DFT results

TaWMo4RuIr in Pmm2 / SOGGA / DOS within ~0.2 eV of E_F: 1.095 states/eV per atom
TiMo4Cu in F-43m / MACE-MPA-0 (machine-learned potential) / lowest zone-centre optic mode frequency (negative when imaginary): 17.71 cm^-1
MgHgCdSe3 in P3m1, on the lattice of MgHgCdS3 / PBE0@PBE / calculated direct band gap: 2.055 eV
C3H12AlN in R3m / r2SCAN+D3(BJ) (remark: doubtful) / m_e*: 1.63 m_0
Cs4Au2AsP in Amm2, under uniaxial strain of -1.6% in the [100] direction / M06 / calculated direct band gap: 2.120 eV
cubic perovskite SrFeO3 in Pm-3m, +2% (001) biaxial strain, out-of-plane dimension fixed / hybrid DFT (HSE06) / total magnetic moment per atom: 0.80 Bohr magnetons per atom [experimental value: unstrained SrFeO3 (Pm-3m): saturation moment per atom = 0.7 μB (in a saturating field, 4 K, pulsed-field magnetization along [111])]
SrHOBr in P63mc / hybrid DFT (HSE06) (remark: doubtful: it includes the strain energy of another functional's geometry) / formation energy per atom: -2.15 eV per atom
LaHgPb in P63mc / hybrid DFT (HSE06) / C33: 68.42 GPa / C44: 30.99 GPa / Voigt-Reuss-Hill Poisson ratio ν_VRH: 0.334 / v_L (polycrystal): 2.708 km/s / v_t (polycrystal): 1.351 km/s / Debye temperature from elastic constants: 147.0 K
Sc2MnMoO6 in R3 / PET-OMat-S (machine-learned potential) / incompressibility: 159 GPa
TiNbCo4 in P4122 / PET-OMat-S (machine-learned potential) / incompressibility: 195 GPa
cubic LaFeO3 / DFT-LDA / DOS within ~0.2 eV of E_F: 0.541 states/eV per atom / spin polarization P close to the Fermi level: -62.71 % / largest on-site spin moment: 2.405 μ_B [experimental value: LaFeO3 (Pnma): ordered moment = 4.6 μB (for Fe)]
Y6Al3O2 in I4/mmm, on the lattice of Y6In3O2 / SevenNet-l3i5 (machine-learned potential) / incompressibility: 54 GPa
PbCu2O3 in Cmmm / WC / DOS within ~0.2 eV of E_F: 0.327 states/eV per atom
Ti4Ru3 in R-3 / DFT (PBEsol) / crystal density: 8.174 g/cm³ / nearest-neighbor distance averaged over all atoms: 2.624 Å / unit cell dimension a: 11.48 Å / c-axis lattice parameter: 5.280 Å / mean Ru-site bond distance (CN = 14): 2.826 Å
Ti2AuAg in Pmma / RPA@r2SCAN / formation energy per atom: -0.24 eV per atom
BaLaFe2O5 in P4/mmm, ferromagnetically ordered / DFT (PBEsol) / unit cell dimension a: 3.902 Å / c-axis lattice parameter: 7.507 Å / crystal density: 6.796 g/cm³ / nearest-neighbor distance averaged over all atoms: 2.112 Å
NbMoPtAl5 in Pmm2 / r2SCAN+SOC / DOS within ~0.2 eV of E_F: 0.411 states/eV per atom
TiSnN2H2 in P4mm / hybrid DFT (HSE06) (remark: doubtful: it includes the strain energy of another functional's geometry) / formation energy per atom: 0.17 eV per atom
BAl6P2As5 in Imm2, +1% biaxial strain in the (001) plane / DFT (r2SCAN) / m_e*: 0.34 m_0
SrMg6Al2 in P4/mmm, +1.5% biaxial strain in the (001) plane, other dimensions held / DFT (r2SCAN) / E(ε) − E(0): 3.107 meV per atom / mean in-plane stress (negative in compression): 1.282 GPa
ICl3 in P-1, under 0.5 GPa pressure / r2SCAN+rVV10 / directionally averaged hole effective mass (harmonic mean): 2.104 m_0
TaTiRu3Co3 in P-4m2 / rVV10 (remark: doubtful: it includes the strain energy of another functional's geometry) / formation energy per atom: -0.20 eV per atom
Sc3AlN4 in C2/m / hybrid DFT (HSE06) / calculated energy band gap: 1.34 eV
CrGaB2O6 in R-3, parallel spins / DFT (PBEsol) / total magnetic moment per atom: 0.30 Bohr magnetons per atom